Crystal	Symmetry	Case	Functional	Remark	Result	measured
BeLiAs	P4/nmm, tetragonal	(1 0 0) facet, 11.3 Å film	AM05	-	conduction band minimum below the vacuum level 2.9 eV	-
PdPtSi<sub>2</sub>	Pmc2<sub>1</sub>, orthorhombic	(0 1 0) facet, 12.2 Å film	DFT-PBE	-	electronic DOS in a window of about ±0.2 eV centered on the Fermi energy 0.448 states/eV per atom	-
CdPbSSe	P3m1, trigonal	-	rev-vdW-DF2	-	cell parameter a 4.070 Å; lattice parameter c 6.987 Å	-
3R-In<sub>2</sub>ZnS<sub>4</sub>	-	-	MACE-MPA-0+D3(BJ) (machine-learned potential)	-	mean atomic volume 23 Å³ per atom	volume = 22.65 Å³/atom (diffraction)
Ta<sub>2</sub>AlLaO<sub>8</sub>	Cm, monoclinic	-	MACE-MPA-0 (machine-learned potential)	-	compression modulus 123 GPa	-
WNb<sub>3</sub>S<sub>3</sub>Se<sub>4</sub>Te	Cm, monoclinic	-	r2SCAN+D3(BJ)	-	ΔH<sub>f</sub> -0.9 eV/atom	-
Al<sub>5</sub>N<sub>2</sub>P<sub>2</sub>As	R3m, rhombohedral	(11-20) facet, 5.4 Å film	DFT-PBEsol	-	computed E<sub>gap</sub> 0.5 eV	-
SnO2	P63mc	sheet, 3 layers	DFT (LDA)	-	direction-averaged hole mass m<sub>h</sub> (harmonic mean) 3.906 m₀	-
SnCu<sub>2</sub>MgSe<sub>4</sub>	C2/m, monoclinic	(1 0 0) facet, 6.3 Å film	PBE+D3(BJ)	-	electronic DOS in a window of about ±0.2 eV centered on the Fermi energy 0.443 states/eV per atom	-
anti-CdCl2-type Cs<sub>2</sub>O	-	(11-20) facet, 8.2 Å film	SCAN	doubtful: it includes the strain energy of another functional's geometry	surface energy 0.2 J m⁻²	-
InYN<sub>2</sub>	P4/mmm, tetragonal	(1 1 0) facet, 7.2 Å film	DFT-PBEsol	-	workfunction 3.8 eV	-
BPC<sub>2</sub>	P222<sub>1</sub>, orthorhombic	-	DFT-PBEsol	-	cell parameter a 4.035 Å; cell length b 4.058 Å; lattice parameter c 4.010 Å; mass density 3.328 g cm⁻³; ⟨d<sub>NN</sub>⟩ 1.700 Å; min. internuclear distance 1.645 Å	-
In<sub>4</sub>Sc<sub>8</sub>Y<sub>4</sub>CN<sub>15</sub>	Fmm2, orthorhombic	-	AM05	doubtful	largest on-site spin moment 0.005 μB	-
In<sub>3</sub>PAsSb	Cm, monoclinic	(0 1 0) facet, 8.7 Å film	SCAN	-	computed E<sub>gap</sub> 1.1 eV	-
AgInSe2	P4/nmm	-	DFT-PBEsol	-	mean atomic volume 22 Å³ per atom	AgInSe2 (I-42d): volume = 27.00 Å³/atom (diffraction)
fluorite-type CoSi<sub>2</sub>	Fm-3m, cubic	(1 1 1) facet, 9.2 Å film	DFT (LDA)	-	electronic DOS in a window of about ±0.2 eV centered on the Fermi energy 0.649 states/eV per atom	-
ordered VMo<sub>0.5</sub>W<sub>0.5</sub>O<sub>4</sub>	P1, triclinic	-	DFT-PBE	-	mass density 6.870 g cm⁻³; ⟨d<sub>NN</sub>⟩ 1.993 Å; cell parameter a 4.945 Å; cell length b 4.955 Å; lattice parameter c 5.128 Å; average distance from W to its 7 nearest neighbors 2.027 Å	-
Sn2GeSSe5	Cm	-	PET-OMat-S+D3(BJ) (machine-learned potential)	-	ΔH<sub>f</sub> -0.3 eV/atom	-
fluorite-type CuAl<sub>2</sub>	-	neutral interstitial aluminum (Al<sub>i</sub>), 24-atom cell	DFT-PBEsol	-	electronic DOS in a window of about ±0.4 eV centered on the Fermi energy 0.268 states/eV per atom	-
ordered Sn<sub>0.5</sub>Ge<sub>0.5</sub>Bi<sub>2</sub>Te<sub>4</sub>	Cm, monoclinic	-	PBE+D3(BJ)	-	average spacing between adjacent layers 13.76 Å	-
MgHf2O5	Cmcm	(001) surface, 10.5 Å film	DFT-PBE	-	ionization potential 5.4 eV	-
CoTe	P6<sub>3</sub>/mmc, hexagonal	(10-10) facet, 6.7 Å film	DFT-PBE	doubtful: it includes the strain energy of another functional's geometry	surface energy 0.8 J m⁻²	-
ordered Sn<sub>0.5</sub>Si<sub>0.5</sub>O<sub>2</sub>	C2, monoclinic	-	PBE+D3(BJ)	-	ΔH<sub>f</sub> -1.9 eV/atom	-
cubic PdSe<sub>2</sub>	-	-	DFT-PBEsol	doubtful: the average over energy may be far from the value at the Fermi level itself, and can even change the other way	electronic DOS in a window of about ±0.4 eV centered on the Fermi energy 0.554 states/eV per atom	-